r2SCAN+rVV10 gives HgZn2Be7Te10 (space group P-4m2) an enthalpy of formation of -0.42 eV per atom. DFT-HSE06 predicts that AlSiCN (space group R3m, no. 160) has an average volume per atom of 10.4 Å³/atom. r2SCAN+rVV10 predicts that Mg$_2$TeS (space group I-42d, no. 122) has a G of 16 GPa and a Young's modulus (Y) of 44 GPa. r2SCAN, with independent particles gives A15 Ta$_3$Ge (space group Pm-3n, no. 223) an extinction coefficient k of the film at 193 nm of 2.48, a film refractive index at 193 nm of 1.95 and a thickness needed to block 193 nm light to OD 3 of 42 nm. DFT-r2SCAN predicts that Nb$_2$FeOsSb$_2$ (space group P-4m2, no. 115) has a G of 82 GPa and a Young's modulus (Y) of 214 GPa. DFT-PBEsol gives VW (space group Cmmm, no. 65) an enthalpy of formation of -0.08 eV per atom. DFT-r2SCAN gives beryllium silicate (space group Pmn2$_1$, no. 31) a G of 99 GPa and a Young's modulus (Y) of 239 GPa. Experimentally, Be2SiO4 (phenacite, R-3) has a shear modulus of 98.9 GPa (single crystal, 298 K, isotropic average). r2SCAN+rVV10 predicts that Hg$_4$SiSe$_6$(001) (space group C222, no. 21) has a specific surface energy of 0.26 J/m^2. DFT-r2SCAN predicts that K2TeSe (space group Pnma) has a calculated Kane energy E$_P$ of the lowest direct interband transition of 0.00 eV. DFT-r2SCAN predicts that CaCdO$_2$ (space group P4/mmm, no. 123) has a calculated electronic band gap of 1.00 eV. When Cd0.5Ca0.5O (alloy, Fm-3m) is measured, the optical gap is 2.83 eV. DFT-r2SCAN predicts that ReRu$_3$Si$_4$(100) (space group Im-3m, no. 229) has a WF of 4.72 eV. DFT-r2SCAN gives Cu$_{12}$MgAl$_3$S$_{16}$ (space group I-43m, no. 217) an enthalpy of formation of -0.61 eV per atom.